DFT results

| Crystal | Symmetry | Case | Functional | Remark | Result | observed |
|---|---|---|---|---|---|---|
| Cd1 Se2 Zn1 | P-4m2 | in the CdZnS2 lattice | PBE | - | lowest q = 0 optical phonon frequency ν_opt (minus sign if imaginary) 24.29 cm⁻¹ | - |
| Bi2 Fe1 Se4 | - | 2D sheet, +1.5% in-plane biaxial strain | LDA | - | mean distance to the closest neighbouring atom 2.725 Å; separation of the outermost nuclei along the surface normal 9.731 Å; minimum first-shell distance around Fe 2.624 Å; longest Fe bond length in the first coordination shell 2.624 Å | - |
| Re1 Se4 V1 | P-6m2 | - | LDA | - | mean density of states in a window of roughly ±0.2 eV centred on EF 0.944 states/eV per atom; degree of spin polarisation around EF 6.63 %; maximum local spin moment 0.219 Bohr magnetons | - |
| Ru | Fm-3m | - | AM05 | - | bulk elastic modulus 347 GPa | Ru (P63/mmc): bulk modulus 321 GPa |
| CrTaO4 | Cmmm | -3% biaxial strain in the (001) plane, other dimensions held | PBE | - | mean distance to the closest neighbouring atom 1.946 Å; minimum first-shell distance around Ta 1.944 Å; longest Ta bond length in the first coordination shell 1.995 Å | - |
| Mg1 Se6 Zn5 | Pmm2 | - | PET-OMAD-S (machine-learned potential) | - | bulk elastic modulus 59 GPa | - |
| Ti | Fm-3m | - | AM05 | - | Fermi-level density of states 1.637 states/eV per atom; mean carrier speed at the Fermi energy 3.611 10⁵ m/s | - |
| Pt1 Se3 Te1 Zr1 | - | 2D sheet | PBE | - | mean density of states in a window of roughly ±0.2 eV centred on EF 0.231 states/eV per atom | - |
| beta-quartz SiO2 | - | - | PBE+D3 | doubtful: it includes the strain energy of another functional's geometry | ΔHf -2.9 eV per atom | SiO2 (α-tridymite): formation enthalpy -909.06 kJ/mol (298 K) |
| Cu2HgHfS4 | I-42m | - | SevenNet-l3i5 (machine-learned potential) | - | bulk elastic modulus 61 GPa | - |
| Co1 Ga1 Mn1 Nb1 | F-43m | - | PBEsol | - | ΔHf -0.3 eV per atom | - |
| Cl1 Na1 | P6_3/mmc | - | PBE | - | calculated lowest direct bandgap 4.745 eV | Cl1 Na1 (Cl1 Na1 structure, Fm-3m): band gap 8.6 eV |
| Lu1 O3 Y1 | P-3m1 | - | PBEsol | - | bulk elastic modulus 160 GPa | - |
| In1 Se1 | - | 2D sheet | PBEsol | - | electron affinity 4.4 eV | - |
| ScAg4 | I4/m | - | LDA | - | V/N 17 Å3/atom | volume 17.58 Å³/atom (diffraction) |
| YGaN2 | R-3m | - | PBEsol | - | mass per unit volume 6.561 g/cm3; mean distance to the closest neighbouring atom 2.249 Å; unit-cell parameter a 3.277 Å; lattice parameter c 15.24 Å; ⟨dNN⟩ (Ga site, 6-fold coordination) 2.217 Å | - |
| Ga1 Ni3 | Fm-3m | - | PBEsol | - | mean density of states in a window of roughly ±0.2 eV centred on EF 0.772 states/eV per atom; mean carrier speed at the Fermi energy 3.102 10⁵ m/s | - |
| Mn1 Ru3 | R-3m | - | PBEsol | not the ground state | ΔHf 0.5 eV per atom | - |
| Se | P2_1/c | biaxial ε∥ = -1%, (001) plane | HSE06@PBE | - | calculated band gap Eg 1.9 eV | unstrained Se (β, P21/c): band gap 1.74 eV |
| In2 N5 Sc3 | R-3m | biaxial ε∥ = +2.4%, (0001) plane | PBEsol | - | conduction-band effective mass 0.65 m0 | - |
| inverse perovskite Ba3PbO | Pm-3m | - | PBEsol | - | bulk elastic modulus 39 GPa | - |
| Fe1 Mn1 Ni4 Pt2 | C2/m | - | PBE | - | mean density of states in a window of roughly ±0.2 eV centred on EF 0.703 states/eV per atom; degree of spin polarisation around EF -41.62 %; maximum local spin moment 3.408 Bohr magnetons | - |
| Br1 Cl3 Na4 | Pm-3m | - | PBEsol | - | unit-cell parameter a 5.683 Å; mass per unit volume 2.517 g/cm3; mean distance to the closest neighbouring atom 2.841 Å; minimum first-shell distance around Br 2.841 Å; longest Br bond length in the first coordination shell 2.841 Å | - |
| Ge2 S1 Se1 | Amm2 | - | HSE06@PBE | - | calculated lowest direct bandgap 1.329 eV | Ge2 S1 Se1 (alloy, Pnma): smallest direct gap 1.38 eV (polarised absorption and photoreflectance) |
| Hf2 S1 Se2 Te1 | P3m1 | at a pressure of 1.5 GPa | PBE+D3(BJ) | - | mean density of states in a window of roughly ±0.2 eV centred on EF 0.210 states/eV per atom | - |
| Co2 Cu1 Ta1 | P3m1 | - | PBEsol | - | ΔHf 0.3 eV per atom | - |
| Pt1 Se4 Sn1 | P2/m | - | PBE+D3(BJ) | doubtful | mean density of states in a window of roughly ±0.2 eV centred on EF 0.090 states/eV per atom | - |
| In5AlAs6 | Cm | - | r²SCAN | - | reciprocal of the direction-averaged inverse hole effective mass 0.076 m0 | - |
| C1 N5 Nb2 Zr4 | Pm | biaxial ε∥ = +2%, (100) plane | PBEsol | - | longest Nb bond length in the first coordination shell 2.293 Å; out-of-plane strain normal to (100) -1.536 % | - |
| Cd5 Se1 Te4 | R3m | (0001) in-plane biaxial strain of +1.6%, no out-of-plane cell relaxation | PBEsol | - | strain-induced change in total energy 4.389 meV atom⁻¹; average in-plane stress (tensile positive) 1.477 GPa | - |
| O6 Se1 Sn3 | P-1 | (001) in-plane biaxial strain of +1.6%, no out-of-plane cell relaxation | rev-vdW-DF2 | - | conduction-band effective mass 0.67 m0 | - |
| layered perovskite K2MgF4 | - | - | r²SCAN | - | V/N 15 Å3/atom | - |